Calculated properties

Formula	Symmetry	Case	experimental value	Method	Remark	Result
Cs2TlBiBr6	Fm-3m, cubic	biaxial ε∥ = +0.75%, (001) plane	-	PET-OMat-S (machine-learned potential)	-	volume 45.0 Å³/atom
Ga6AlN2As5	Cm	-	-	PBEsol0	doubtful: the step to a band edge, which was taken from another method's bands, may not hold here	calculated band gap 0.00 eV
Y3In4AlN8	C222, orthorhombic	+1.5% uniaxial deformation along [100]	-	HSE06@PBE	-	calculated band gap 1.83 eV
SnPbSi2O8	Pmmm, orthorhombic	-	-	MACE-MPA-0 (machine-learned potential)	-	formation energy -1.79 eV/atom
lithium metagallate (LiGaO2)	P41212, tetragonal	-	-	MACE-MPA-0 (machine-learned potential)	-	bulk modulus 85 GPa
FeNi	R-3m	-	Fe0.5Ni0.5 (alloy, Fm-3m): ordered moment 2.54 μB (single crystal, for Fe, 300 K, disordered, neutron scattering)	optB86b-vdW	-	density of states within about 0.2 eV of the Fermi level 0.937 states/eV per atom; mean Fermi velocity 3.395 10⁵ m/s; spin polarisation near the Fermi level -45.67 %; largest spin moment on one atom 2.376 μB
ScBi2FeO6	R3, rhombohedral	biaxial ε∥ = +2.4%, (0001) plane	-	PBEsol	-	magnetic moment 0.50 μB/atom
LiSc2Ga2	P4/mbm, tetragonal	biaxial ε∥ = -2.4%, (100) plane	-	PET-OMat-S (machine-learned potential)	-	energy relative to the unstrained cell 6.992 meV/atom; mean in-plane stress, positive in tension -2.359 GPa
SnSi4C5	P3m1, trigonal	biaxial ε∥ = +1.6%, (0001) plane	-	LDA	-	energy relative to the unstrained cell 9.258 meV/atom; mean in-plane stress, positive in tension 8.121 GPa
MnNi2Si	P4/mmm, tetragonal	-	-	PBEsol	doubtful: the average over energy may be far from the value at the Fermi level itself, and can even change the other way	density of states within about 0.4 eV of the Fermi level 0.676 states/eV per atom
IrPt	P-3m1	-	-	MACE-MPA-0 (machine-learned potential)	-	volume 15.1 Å³/atom
TiSTe	-	nanosheet	-	r2SCAN	-	mean in-plane Young's modulus of the sheet 59.72 N/m
TaNb	Cmmm, orthorhombic	-	-	PET-OMAD-S (machine-learned potential)	-	volume 17.6 Å³/atom
MoCoCu2	Amm2, orthorhombic	+3% uniaxial deformation along [100]	-	SevenNet-0 (machine-learned potential)	-	volume 12.8 Å³/atom
In6TeS5	-	nanosheet, uniaxial strain of +1.5% parallel to the shortest primitive vector, no Poisson relaxation	-	PBEsol	doubtful	hole mass (harmonic mean over directions) 4.564 m_e
Ga4PN2Sb	I-42m, tetragonal	-	-	PBEsol	-	formation energy -0.04 eV/atom
SnGe4SeTe4	R3m, rhombohedral	biaxial ε∥ = +2.4%, (0001) plane	-	rVV10	-	volume 30.0 Å³/atom
IrNi3Si8	P4/mmm, tetragonal	-	-	GFN1-xTB (tight binding)	without LO-TO splitting	highest zone-center phonon 294 cm-1
EuAl4	I4/mmm	-	-	PBE	-	largest spin moment on one atom 6.719 μB
cubic aluminium antimonide	-	biaxial ε∥ = +4.5%, (111) plane	unstrained AlSb (F-43m): smallest direct gap 2.3 eV	GW (G0W0 from PBE)	-	calculated smallest direct gap 1.207 eV
ε-iron monosilicide	-	-2% uniaxial deformation along [001]	unstrained FeSi (cubic B20, P213): highest zone-centre phonon 436 cm⁻¹ (Raman scattering)	SevenNet-0 (machine-learned potential)	without LO-TO splitting	highest zone-center phonon 408 cm-1
Na2NbNO6	R32	-	-	PBE0	-	calculated smallest direct gap 4.428 eV
WMoS4	P-6m2, hexagonal	under 2 GPa pressure	WMoS4 (alloy, P63/mmc) at ambient pressure: band gap 1.4 eV (photoluminescence at ambient conditions)	LDA	-	calculated band gap 0.60 eV
Tl2Te5	I4/m, tetragonal	-	-	PBE	-	elastic constant C33 33.82 GPa; elastic constant C44 2.50 GPa; longitudinal speed of sound in a polycrystal 1.688 km/s; transverse speed of sound in a polycrystal 0.970 km/s; elastic Debye temperature 95.63 K